Calculated properties

We ran GFN1-xTB (tight binding) on CoNi₃Si₈ [Pm-3m] and found that its modulus of rigidity (Hill average) is 26.25 GPa, its aggregate Young's modulus Y (VRH) is 72.89 GPa and its alloy formation enthalpy from the Fm-3m parent compounds NiSi₂ and CoSi₂ is -6.112 meV per atom. When MnCoB₄ [Pmm2] is calculated with PET-OMat-S (machine-learned potential), the modulus of rigidity (Hill average) is 163.2 GPa, the aggregate Young's modulus Y (VRH) is 408.9 GPa, the νH is 0.253, the longitudinal sound velocity vl (polycrystalline) is 9.364 km s⁻¹, the vt (polycrystal) is 5.385 km s⁻¹ and the elastic Debye temperature θD is 900.6 K. We ran PET-OMat-S (machine-learned potential) on GeSi₄C [Imm2] and found that its modulus of rigidity (Hill average) is 64.61 GPa, its aggregate Young's modulus Y (VRH) is 159.8 GPa, its νH is 0.237, its Vickers hardness (empirical model) is 9.757 GPa, its longitudinal sound velocity vl (polycrystalline) is 7.710 km s⁻¹ and its vt (polycrystal) is 4.527 km s⁻¹. When Sn₃ZnO₄ [Pmm2] is calculated with MACE-MPA-0+D3(BJ) (machine-learned potential), the modulus of rigidity (Hill average) is 16.89 GPa, the aggregate Young's modulus Y (VRH) is 44.65 GPa and the νH is 0.322. We ran SevenNet-0 (machine-learned potential) on LiGaS2 [I-42d] and found that its modulus of rigidity (Hill average) is 20.16 GPa, its aggregate Young's modulus Y (VRH) is 51.53 GPa, its C11 is 54.04 GPa, its C12 is 24.87 GPa, its C13 is 33.27 GPa and its C33 is 60.42 GPa. When PdPt₃Ge₂Si₂ [Pm] is calculated with PET-OMat-S (machine-learned potential), the modulus of rigidity (Hill average) is 51.37 GPa, the aggregate Young's modulus Y (VRH) is 138.2 GPa, the ω_max(Γ) of the simulation cell is 381.2 cm-1 and the alloy formation enthalpy from the Pmn21 parent compounds Pt₂GeSi and Pd₂GeSi is -9.988 meV per atom. We ran PET-MAD-S 1.6 (machine-learned potential) on CsK3Ag2SbBi [Pm] and found that its modulus of rigidity (Hill average) is 7.80 GPa, its aggregate Young's modulus Y (VRH) is 20.25 GPa, its ω_max(Γ) of the simulation cell is 178.9 cm-1 and its alloy formation enthalpy from the Amm2 parent compounds K₄Ag₂SbBi and Cs₄Ag₂SbBi is 13.22 meV per atom. We ran DFT (PBE) on Li₂GaAlO₄ [C2/m] and found that its modulus of rigidity (Hill average) is 83.32 GPa and its aggregate Young's modulus Y (VRH) is 206.6 GPa. We ran MACE-MPA-0 (machine-learned potential) on NiAuCu2In2 [P3m1] and found that its modulus of rigidity (Hill average) is 22.83 GPa, its aggregate Young's modulus Y (VRH) is 64.10 GPa, its C11 is 165.7 GPa, its C12 is 94.85 GPa, its C13 is 72.56 GPa and its C33 is 188.3 GPa. We ran PET-OMAD-S (machine-learned potential) on WIrO4 [Cmmm] and found that its modulus of rigidity (Hill average) is 74.30 GPa, its aggregate Young's modulus Y (VRH) is 204.2 GPa, its νH is 0.374, its longitudinal sound velocity vl (polycrystalline) is 5.769 km s⁻¹, its vt (polycrystal) is 2.586 km s⁻¹ and its elastic Debye temperature θD is 391.0 K. We ran DFT (PBEsol) on RuNiSi₂ [P2₁] (remark: doubtful) and found that its modulus of rigidity (Hill average) is 104.2 GPa, its aggregate Young's modulus Y (VRH) is 272.2 GPa, its νH is 0.306, its longitudinal sound velocity vl (polycrystalline) is 7.045 km s⁻¹, its vt (polycrystal) is 3.727 km s⁻¹ and its elastic Debye temperature θD is 542.6 K. When LuTiB₂O₆ [R-3] is calculated with SevenNet-l3i5 (machine-learned potential), the modulus of rigidity (Hill average) is 61.15 GPa, the aggregate Young's modulus Y (VRH) is 162.7 GPa, the ω_max(Γ) of the simulation cell is 1152 cm-1 and the alloy formation enthalpy from the R-3c parent compounds LuBO₃ and TiBO₃ is 6.694 meV per atom. When Cs₂SnI₆ (cesium hexaiodostannate) [Fm-3m] is calculated with DFT (PBEsol) (remark: doubtful), the modulus of rigidity (Hill average) is 3.57 GPa, the aggregate Young's modulus Y (VRH) is 9.71 GPa, the C11 is 12.81 GPa, the C12 is 10.88 GPa, the C44 is 7.87 GPa and the νH is 0.360. When In₃Al₂P₄Sb [Cm] is calculated with PET-OMat-S+D3(BJ) (machine-learned potential), the modulus of rigidity (Hill average) is 31.13 GPa, the aggregate Young's modulus Y (VRH) is 80.52 GPa, the νH is 0.293, the Vickers hardness (empirical model) is 4.701 GPa, the longitudinal sound velocity vl (polycrystalline) is 4.960 km s⁻¹ and the vt (polycrystal) is 2.683 km s⁻¹. When W₃Ti₂SiC₆ [P-62m] is calculated with MACE-MPA-0 (machine-learned potential), the modulus of rigidity (Hill average) is 31.07 GPa, the aggregate Young's modulus Y (VRH) is 88.96 GPa, the ω_max(Γ) of the simulation cell is 577.8 cm-1 and the νH is 0.431. We ran SevenNet-l3i5+D3(BJ) (machine-learned potential) on Li₂TaNbO₆ [R-3] and found that its modulus of rigidity (Hill average) is 82.41 GPa, its aggregate Young's modulus Y (VRH) is 207.2 GPa, its C11 is 246.6 GPa, its C12 is 64.00 GPa, its C13 is 103.5 GPa and its C33 is 246.9 GPa. Experimentally, PbTe (Fm-3m) has a shear modulus of 22.6 GPa, a Young's modulus of 58 GPa, a C11 of 107.5 GPa (single crystal), a C12 of 7 GPa (single crystal, 300 K), a C44 of 14.9 GPa (at 10 K) and a Poisson's ratio of 0.27 (cubic, polycrystal, 293 K, isotropic average from single-crystal data). When rock-salt PbTe [Fm-3m] is calculated with DFT-LDA, the modulus of rigidity (Hill average) is 31.16 GPa, the aggregate Young's modulus Y (VRH) is 77.12 GPa, the C11 is 138.6 GPa, the C12 is 4.19 GPa, the C44 is 17.54 GPa and the νH is 0.238. We ran SevenNet-0+D3(BJ) (machine-learned potential) on In4GaP5 [R3m] and found that its modulus of rigidity (Hill average) is 26.12 GPa, its aggregate Young's modulus Y (VRH) is 69.08 GPa, its C11 is 101.0 GPa, its C12 is 47.91 GPa, its C13 is 44.41 GPa and its C33 is 107.4 GPa. We ran DFT (PBE) on ordered Sc₀.₅In₀.₅N [P4/mmm] and found that its modulus of rigidity (Hill average) is 111.8 GPa, its aggregate Young's modulus Y (VRH) is 277.5 GPa, its νH is 0.241, its longitudinal sound velocity vl (polycrystalline) is 7.183 km s⁻¹, its vt (polycrystal) is 4.195 km s⁻¹ and its elastic Debye temperature θD is 600.5 K. We ran Stillinger-Weber (force field) on Cd₂Zn₂Te₃Se [R3m] and found that its modulus of rigidity (Hill average) is 21.84 GPa, its aggregate Young's modulus Y (VRH) is 57.25 GPa, its C11 is 80.61 GPa, its C12 is 36.29 GPa, its C13 is 33.37 GPa and its C33 is 86.39 GPa. When ordered Sn₀.₅Ge₀.₂₅Si₀.₂₅ [R3m] is calculated with PET-OMat-S (machine-learned potential), the modulus of rigidity (Hill average) is 23.20 GPa, the aggregate Young's modulus Y (VRH) is 59.09 GPa, the C11 is 70.28 GPa, the C12 is 26.42 GPa, the C13 is 27.47 GPa and the C33 is 91.36 GPa. When PdZnAl₄ [I422] is calculated with PET-OMat-S (machine-learned potential), the modulus of rigidity (Hill average) is 19.04 GPa, the aggregate Young's modulus Y (VRH) is 53.53 GPa, the C11 is 129.9 GPa, the C12 is 82.54 GPa, the C13 is 69.44 GPa and the C33 is 151.8 GPa. We ran PET-OMAD-S (machine-learned potential) on elpasolite cesium silver indium chloride and found that its modulus of rigidity (Hill average) is 12.15 GPa, its aggregate Young's modulus Y (VRH) is 32.34 GPa, its C11 is 50.03 GPa, its C12 is 22.70 GPa, its C44 is 11.24 GPa and its νH is 0.331. We ran SevenNet-0 (machine-learned potential) on NaLiTa₂O₆ [R3] and found that its modulus of rigidity (Hill average) is 31.30 GPa, its aggregate Young's modulus Y (VRH) is 81.69 GPa, its C11 is 179.8 GPa, its C12 is 87.99 GPa, its C13 is 22.64 GPa and its C33 is 80.97 GPa.